Computed values

Cs3KAu2AsP [Pm], -2% biaxial strain in the (001) plane | HSE | calculated E$_{gap}$ 1.36 eV
Ca$_2$RhPt$_3$ [R$\bar{3}$m], under +4.5% shear between [1$\bar{1}$00] and [0001] | rev-vdW-DF2 | calculated E$_{gap}$ 0.00 eV
Ga$_3$AlP$_2$N$_2$ [Pm] | HSE | calculated E$_{gap}$ 1.01 eV
IrCu$_2$Al [F$\bar{4}$3m] | HSE | calculated E$_{gap}$ 0.00 eV
NiAu$_2$CuSn$_2$ [Immm], +2.25% [001] uniaxial strain | GGA-PBEsol | calculated E$_{gap}$ 0.00 eV
Cs$_2$PdTe$_2$ [Immm] | r2SCANh | calculated E$_{gap}$ 1.39 eV
V$_2$Nb$_2$CN$_3$ [Pmm2] | MGGAC | calculated E$_{gap}$ 0.00 eV
LiSnF$_3$ [R3m] | r²SCAN | calculated E$_{gap}$ 4.14 eV
Cs$_2$Be$_2$Br$_5$Cl [Cm] | DD-RSH-CAM | calculated E$_{gap}$ 7.70 eV
Hf$_3$Pt$_2$SSe$_9$ [P3m1], +1% [1$\bar{1}$00] uniaxial strain | rVV10 (remark: doubtful: the gap is so narrow that the bands may be crossed or inverted) | calculated E$_{gap}$ 0.11 eV
LiLa$_2$AuO$_2$Se$_2$ [P$\bar{4}$m2] | DFT-LDA | calculated E$_{gap}$ 1.25 eV
Mn$_4$HgSeTe$_4$ [I$\bar{4}$] | WC (remark: not the ground state) | calculated E$_{gap}$ 0.18 eV
ZrTiCo2Cu2In2 [P-4m2], -1.6% biaxial strain in the (110) plane | r²SCAN | calculated E$_{gap}$ 0.00 eV
TiAl2 [P6/mmm] | PBEsol+DMFT | calculated E$_{gap}$ 0.00 eV
LaCoNiB$_2$ [I$\bar{4}$m2] | HSE | calculated E$_{gap}$ 0.00 eV
Y$_2$ZnAlC [P4/mmm] | HSE | calculated E$_{gap}$ 0.00 eV
HgSbO2F [P21/m], on the lattice of CdSbO2F | DFT-LDA | calculated E$_{gap}$ 1.05 eV
CaScZn$_4$ [Pmmm] | r²SCAN | calculated E$_{gap}$ 0.00 eV
MgZn$_2$O$_3$ [P$\bar{4}$m2] | GW (G0W0 from r2SCAN) | calculated E$_{gap}$ 3.07 eV [experiment: MgZn2O3 (alloy, P63mc): band gap = 3.99 eV (film, optical transmission)]
As4S3O [P1] | N12-SX | calculated E$_{gap}$ 1.12 eV
TiZn2Si [P4/mmm] | AM05 | calculated E$_{gap}$ 0.00 eV
Cd$_3$HgSeTe$_3$ [Pmm2] | HSE | calculated E$_{gap}$ 0.97 eV
MoGeSi [C2/c] | HISS | calculated E$_{gap}$ 0.00 eV
Sr$_2$CdO$_2$Br$_2$ [C2/m] | GGA-PBEsol | calculated E$_{gap}$ 3.10 eV